Computed values

r²SCAN run on Mg2SnSiN4 in I-42m finished: m_e* = 0.25 mₑ
r2SCAN+D3(BJ) run on monoclinic HfZr2S2Te4 in Cm, (001)-plane biaxial strain: -2.4% finished: calculated VBM–CBM gap = 0.00 eV
HSE06 run on orthorhombic Mn3Al3SiGe2 in Aem2 finished: density = 6.279 g cm⁻³, mean distance to the closest neighbouring atom = 2.450 Å, a-axis length = 12.93 Å, b = 4.307 Å, unit-cell edge length c = 7.964 Å
GGA-PBEsol run on hexagonal Ru2B3 in P6_3/mmc, at p = 15 GPa finished: atomic volume = 8.8 Å3/atom; vs experiment: Ru2B3 (P63/mmc) at ambient pressure: volume 9.36 Å³/atom (diffraction)